Calculated properties

According to SevenNet-0 (machine-learned potential), K2Ca2BiAs (space group P4mm) (+0.75% biaxial strain in the (001) plane) has a volume per atom of 37.7 Å³ per atom.

According to r2SCAN-L, ZnPt₃V₂ (space group P4/mmm) has a volume per atom of 14.4 Å³ per atom.

According to DFT-r2SCAN, LaBa₂SbO₆ (space group Fm-3m) has a volume per atom of 16.2 Å³ per atom.

At the DFT-HSE06 level, Zn2Sc2Zr (space group I4/mmm) shows a volume per atom of 20.2 Å³ per atom.

According to HSE06+D3(BJ), PtTe (space group R-3m) (+1.2% uniaxial strain along [1-100]) has a volume per atom of 21.3 Å³ per atom. Measurements on unstrained PtTe (R-3m) find a volume of 22.65 Å³/atom (diffraction).

At the AM05 level, B2 GaRh (space group Pm-3m) shows a volume per atom of 13.4 Å³ per atom. In experiments on it, the volume is 13.55 Å³/atom (diffraction).

According to r2SCAN+rVV10, alpha-tin(II) sulfide (at 2 GPa) has a volume per atom of 23.3 Å³ per atom. When SnS (Pnma) at ambient pressure is measured, the volume is 24.31 Å³/atom (diffraction).

At the HSE12s level, SnGe₃S₂Se₂ (space group R3m) (at 1.5 GPa) shows a volume per atom of 22.4 Å³ per atom.